Simulation summary

Formula & Space group & System & Method & Remark & Result & measured \\
\hline
FeIn2S4 & I41/amd & - & PBE & - & cell length a 7.544 angstrom; c-axis lattice parameter 10.67 angstrom & - \\
CoCu$_3$ & Pmmm, #47 & (110) face, thickness t = 4.1 Å & PBEsol & - & vacuum work function 4.9 eV & - \\
MnP-type NiSi & Pnma, #62 & (001) face, thickness t = 11.2 Å & PBEsol & doubtful: it includes the strain energy of another functional's geometry & surface energy per unit area 2.2 J/m² & - \\
HfTiSn$_2$S$_8$ & P3m1, #156 & point defect Ga$_{Sn}$ (site 1 of 2), site fraction 1/6 & PBE+D3(BJ) & - & cell length a 3.570 angstrom; c-axis lattice parameter 22.46 angstrom; mean dopant–neighbour distance over the 6 closest atoms 2.468 angstrom; relative change in volume per atom -2.700 % & - \\
InGaTe2 & - & neutral In-on-Te antisite (next to 3 Ga) in a sheet, 36-atom cell & PBEsol & doubtful & vacuum work function 4.7 eV & - \\
CuZnAl$_4$ & I422, #97 & point defect Cd$_{Cu}$, site fraction 1/4 & PET-OMat-S (machine-learned potential) & - & substitution energy 1.5 eV & - \\
SnSi$_5$ & Imm2, #44 & (010) face, H-terminated 11.9 Å slab & HSE06@PBE & - & calculated band-gap energy 1.2 eV & - \\
PtCuGaAs & P3m1, #156 & - & PBEsol & - & cell length a 3.811 angstrom; c-axis lattice parameter 5.153 angstrom; crystal density 10.33 g/cm^3; mean nearest-neighbour distance 2.522 angstrom; minimum atomic pair distance r$_{min}$ 2.510 angstrom & - \\
wurtzite CdTe & P6$_3$mc, #186 & point defect V$_{Te}^{×}$, 36 atoms per supercell & HSE06 & doubtful & calculated widest band gap in the vicinity of the Fermi level 1.615 eV & CdTe (P63mc): band gap = 1.47 eV (film, UV-Vis absorption) \\
Mo$_3$SnTe$_8$ & Pm, #6 & - & LDA & doubtful: it includes the strain energy of another functional's geometry & formation energy -0.1 eV atom⁻¹ & - \\
Na$_2$CdCl$_4$ & Pbam, #55 & - & PBEsol & - & formation energy -1.5 eV atom⁻¹ & - \\
Pb$_3$Sn & P6$_3$/mmc, #194 & (0001) face, thickness t = 11.3 Å & PW91 & - & D(E) averaged from about 0.2 eV below to about 0.2 eV above E$_F$ 0.524 states/eV per atom & - \\
PbS & - & film, in (001) orientation,, thickness of about 12 Å, with substitution of the outermost Pb by Cd & rev-vdW-DF2 & - & EA 4.8 eV & - \\
löllingite-type RuAs$_2$ & - & - & PBE & doubtful & calculated widest band gap in the vicinity of the Fermi level 0.522 eV; calculated ε(lowest unoccupied) − ε(highest occupied) 0.522 eV & optical gap = 0.8 eV (300 K, direct, approximate) \\
AlNbO$_4$ & Cmc2$_1$, #36 & - & SevenNet-l3i5 (machine-learned potential) & - & largest normal-mode wavenumber at the simulation cell's Brillouin-zone center 922.8 cm-1 & - \\
KCaCO3F & P-6m2 & (11-20) surface, 7.6 Å film & PBEsol & - & mean nearest-neighbour distance 1.764 angstrom; film thickness t from the outermost nuclear positions 7.188 angstrom; minimum atomic pair distance r$_{min}$ 1.267 angstrom & - \\
AlBN$_2$ & R3m, #160 & - & r2SCAN & doubtful: it includes the strain energy of another functional's geometry & formation energy -1.2 eV atom⁻¹ & - \\
TiSnSSe$_3$ & Pm, #6 & 2D slab, number of layers: 1 & LDA & - & vacuum work function 5.9 eV & - \\
ordered Sn$_{0.25}$Si$_{0.25}$Ge$_{0.5}$ & P3m1, #156 & (11$\bar{2}$0) face, H-terminated 8.2 Å slab & PBEsol & - & centre-to-centre vertical distance between the film's highest and lowest atoms other than hydrogen 6.302 angstrom; minimum interatomic distance excluding H atoms 2.406 angstrom & - \\
PtRu$_2$GaAl$_2$ & Cmmm, #65 & (100) face, thickness t = 10.6 Å & PBE & - & vacuum work function 4.8 eV & - \\
ordered Mg$_{0.5}$Zn$_{0.5}$O & P3m1, #156 & (11$\bar{2}$0) face, thickness t = 8.2 Å & PBE0@PBE & - & calculated lowest direct bandgap 4.670 eV & Mg0.5Zn0.5O (alloy, P63mc): band gap = 4.5 eV (film) \\
HfGeTe$_4$ & Cmc2$_1$, #36 & point defect Ge$_{i}^{×}$, 36-atom supercell, elemental reference states & MACE-MPA-0+D3(BJ) (machine-learned potential) & - & formation energy 1.2 eV & - \\
HfO$_2$ & - & film, in (101) orientation,, thickness of about 9 Å, with substitution of the outermost O by Se & PBEsol & - & EA 4.5 eV & - \\
Ti$_2$WSi$_6$ & C222, #21 & point defect Mg$_{Ti}$, site fraction 1/8 & PET-OMAD-S (machine-learned potential) & - & substitution energy 3.1 eV & - \\